crystal & symmetry & method & remark & result & experiment \\
\hline
YbAgGe & No. 189 & OFR2 & - & lattice parameter a 7.025 Å; c-axis length 4.213 Å & a = 7.05, c = 4.14 Å (ZrNiAl type, 298 K) \\
CsSCN & No. 62 & r2SCAN+rVV10 & - & compressional wave velocity v_p 2.80 km/s; transverse sound velocity v_t 1.39 km/s; Θ_D 152 K & Debye temperature 132 K (from elastic constants, from room-temperature ultrasonic elastic constants) \\
NiSO4 & No. 63 & revTPSS & in its own antiferromagnetic order & net magnetization 0.00 μB per atom & - \\
rock-salt CaTe & Fm-3m & DFT-PBE & - & atomic volume 32.7 A^3/atom & volume 31.93 Å³/atom (diffraction) \\
TbB4 & P4/mbm & revPBE & - & C33 421 GPa; C44 107 GPa; C66 128 GPa & - \\
Ba3Ta2Se9 & No. 14 & vdW-DF-cx & - & atomic volume 27.6 A^3/atom & volume 28.37 Å³/atom (273 K, diffraction) \\
gamma-CuBr & No. 216 & OFR2 & - & bulk modulus B_0 57 GPa & bulk modulus 38.7 GPa \\
KFeO2 & No. 61 & DFT-PBEsol & - & formation energy -1.54 eV/atom & formation enthalpy -691 kJ/mol, or -1.79 eV/atom (298 K, thermochemical tables) \\
NbCo3 & No. 186 & DFT-PBEsol & - & formation energy -0.13 eV/atom & NbCo3 (phase not stated): formation enthalpy -14.1 kcal/mol (298 K) \\
PbFCl-type SrClF & - & r2SCAN+rVV10 & - & C33 81.8 GPa; C44 31.6 GPa; C66 34.2 GPa & C33 76.8 GPa (ultrasonic and Brillouin scattering), C44 28.7 GPa (ultrasonic and Brillouin scattering), C66 31.5 GPa (ultrasonic and Brillouin scattering) \\
ThSi2-type BaGe2 & I41/amd & optB88-vdW & - & atomic volume 28.4 A^3/atom & volume 27.93 Å³/atom (diffraction) \\
B20 FeGe & No. 198 & vdW-DF3-opt2 & - & formation energy -0.11 eV/atom & - \\